Simulation summary

Compound & Space group & Case & Functional & Remark & Volume [Å³ per atom] & experiment \\
\hline
Si2CGe & R3m & - & revPBE & - & 16 & - \\
Li2 Nb4 O11 & C2/m & at 9 GPa & PBE+D3(BJ) & - & 12 & - \\
Lu2 O6 Sc1 Y1 & R3 & -0.5% biaxial strain in the (11-20) plane & PET-OMat-S (machine-learned potential) & - & 14 & - \\
ordered Cd$_{0.5}$Zn$_{0.5}$Se & P-4m2 & +1% biaxial strain in the (001) plane & GGA-PBEsol & - & 25 & - \\
O6 Sb1 Sr2 Ta1 & I4/m & - & LDA & - & 14 & - \\
chalcopyrite ZnSiAs$_{2}$ & - & - & GGA-PBEsol & - & 21 & - \\
Yb & P6$_{3}$/mmc & - & GGA-PBE & doubtful & 34 & Yb (Fm-3m): volume = 41.28 Å³/atom (diffraction) \\
Na$_{2}$H$_{3}$CO$_{4}$F & P2$_{1}$/m & +2% biaxial strain in the (010) plane & r²SCAN & - & 10 & - \\